rhombohedral ordered Ga0.5Al0.5As (space group R3m) by r2SCAN+rVV10 -> volume 22.6 Å³ per atom
cubic LiMgPt2 (space group Fm-3m) by DFT-r2SCAN -> phonon-limited resistivity at 300 K along the best direction in r2SCAN 3.38 μΩ cm, ratio of the highest to the lowest resistivity by direction in r2SCAN 1, phonon-limited resistivity at 77 K by Ziman's formula 0.68 μΩ cm, rise of the phonon-limited resistivity with temperature at 300 K in r2SCAN 0.36 % per K, Drude lifetime of the electrons at 300 K in r2SCAN 26.8 fs, plasma energy in r2SCAN 7.36 eV
monoclinic ordered Ta0.5Nb0.5Cl4 (space group C2) by r2SCAN+rVV10 -> volume 24.3 Å³ per atom
trigonal Cs3Nb2Cl15 (space group P321) by r2SCAN+rVV10 -> formation energy -1.69 eV per atom
cubic yttrium sulfide (space group Ia-3), spin-restricted by r2SCAN+rVV10 -> calculated least direct gap 2.54 eV [experiment: Y2S3 (monoclinic, P21/m): band gap = 2.58 eV]
tetragonal Y2Sc4TlPbC2 (space group I4/mmm) by DFT-r2SCAN -> net magnetic moment 0.00 μB per atom
tetragonal LiCoSi4 (space group I4/mcm) by DFT-PBEsol -> resistivity at 300 K 15.0 μΩ cm
monoclinic mercury(II) molybdate (space group C2/c) by r2SCAN+rVV10 -> net magnetic moment 0.00 μB per atom
trigonal HfBCl (space group P-3m1) by r2SCAN+rVV10 -> formation energy -1.49 eV per atom
orthorhombic Cs2LiAsO4 (space group Cmc2_1) by DFT-HSE06 -> volume 19.1 Å³ per atom [experiment: volume = 18.69 Å³/atom (diffraction)]
Rb2AuScI6 (space group Fm-3m) by r2SCAN+rVV10 -> formation energy -1.17 eV per atom
triclinic Zr2Te4O11Cl2 (space group P-1) by r2SCAN+rVV10 -> energy above competing phases -16 meV/atom, cohesive energy 4.90 eV/atom
orthorhombic Ge(OH)F (space group P2_12_12_1) by r2SCAN+D4 -> net magnetic moment 0.00 μB per atom
CsSn2I5 (space group I4/mcm) by r2SCAN+rVV10, averaged at 300 K -> mean hole mass 1.60 mₑ
cubic LiIrZnAl (space group F-43m) by DFT-PBEsol -> formation energy -0.52 eV per atom
Rb2SnAs2 (space group Ibam), temperature: 300 by r2SCAN+rVV10 -> lattice thermal conductivity in its best direction at 300 K by the Boltzmann equation in r2SCAN 1.37 W/(m K), mean lattice thermal conductivity with one isotope of each element at 300 K by the Boltzmann equation in r2SCAN 0.88 W/(m K), mean width of the phonons, as a share of their frequency, in r2SCAN with dispersion forces at 300 K 3.8 %, share of the lattice thermal conductivity that is tunnelling between modes in r2SCAN with dispersion forces at 300 K 12 %, share of the heat-carrying phonons' scattering that is by four-phonon collisions at 300 K by the Boltzmann equation in r2SCAN 15 %, free path beyond which half of the heat is carried at 300 K by the Boltzmann equation in r2SCAN 8.9 nm
monoclinic BaAc3Au4 (space group Pm) by r2SCAN+rVV10 -> highest plasma frequency of any direction 3.13 eV, difference between the highest and the lowest plasma frequency 0.27 eV
orthorhombic AuAl8 (space group Cmmm) by DFT-r2SCAN -> volume 16.9 Å³ per atom
BaI2 (space group P-62m) by DFT-HSE06 -> calculated band gap 3.96 eV
rhombohedral LiMgCuBe3 (space group R-3m) by DFT-r2SCAN -> volume 11.6 Å³ per atom
rhombohedral CsYTe2 (space group R-3m) by DFT-HSE06 -> calculated band gap 1.93 eV
tetragonal PdAuAl (space group P4/mmm) by DFT-r2SCAN -> density 11.91 g/cm³, energy above competing phases 77 meV/atom, cohesive energy 4.24 eV/atom, states at Fermi level 0.26 per eV per atom
orthorhombic NbNS (space group Pmmn) by DFT-HSE06 -> calculated least direct gap 1.07 eV
trigonal Na2Si(O2)3 (space group P321) by DFT-r2SCAN -> formation energy -1.28 eV per atom
monoclinic tungsten dioxydibromide (space group Cc) by r2SCAN, of the electrons alone, at long wavelengths -> birefringence 0.161, refractive index 2.295
monoclinic ordered BiI0.5Br0.5 (space group C2/m) by r2SCAN+rVV10 -> density 6.96 g/cm³, energy above competing phases 10 meV/atom, cohesive energy 2.41 eV/atom
AlSiCN (space group P3m1) by r2SCAN+rVV10 -> lowest optical vibration at Γ 257 cm⁻¹, highest vibration at Γ, with the longitudinal shift 984 cm⁻¹
tetragonal MgPdAg (space group P4mm) by DFT-PBEsol -> resistivity at 300 K 4.0 μΩ cm
orthorhombic TcIrB4 (space group Pmm2) by anisotropic Eliashberg theory in PBEsol -> superconducting temperature by anisotropic Eliashberg theory 6.7 K
tetragonal ScCo2B2C (space group I4/mmm) by DFT-r2SCAN -> largest atomic moment 0.91 μB, magnetisation 0.00 T, size of the spin polarisation at Fermi level 0.0 %, lead of parallel spins over the best other order -28 meV per magnetic atom
calcite-type lutetium borate by DFT-HSE06 -> electronic permittivity 3.10, lowest optical vibration at Γ 109 cm⁻¹, highest vibration at Γ, with the longitudinal shift 1399 cm⁻¹
orthorhombic AgGaSiSe4 (space group P222_1) by at 0 K, r2SCAN -> largest clamped Pockels coefficient r 4.57 pm/V, largest clamped n³r 76.0 pm/V, clamped n³r over the permittivity along the field in the best direction 8.30 pm/V